Electronic dielectric constant: theory against experiment

β-GaN
- calculated, HSE: 5.18
- calculated, r²SCAN: 5.502
- calculated, DFT-LDA: 5.891
- calculated, GGA-PBEsol: 5.963
- calculated, r²SCAN+D3(BJ)-ATM: 5.505
- expt.: 5.35 (zinc blende, single crystal, 300 K)

Cu2O (Pn-3m)
- calculated, r²SCAN: 8.31
- calculated, HSE: 6.25
- calculated, r²SCAN shifted to the HSE06 gap: 6.7
- expt.: 6.46
- expt.: 6.25
- expt.: 6.5 (cubic)

KNbO3 (Amm2)
- calculated, GGA-PBEsol: 5.551
- calculated, r²SCAN: 4.894
- calculated, PBE+D2: 5.125
- calculated, GGA-PBE: 5.137
- calculated, DFT-LDA: 5.386
- expt.: 4.5 (single crystal, at 1060 nm, square of refractive index at 1.06 um)
- expt.: 4.69

PbTiO3 (P4mm)
- calculated, GGA-PBE: 7.398
- calculated, DFT-LDA: 7.615
- expt.: 7 (300 K)
- expt.: 6.25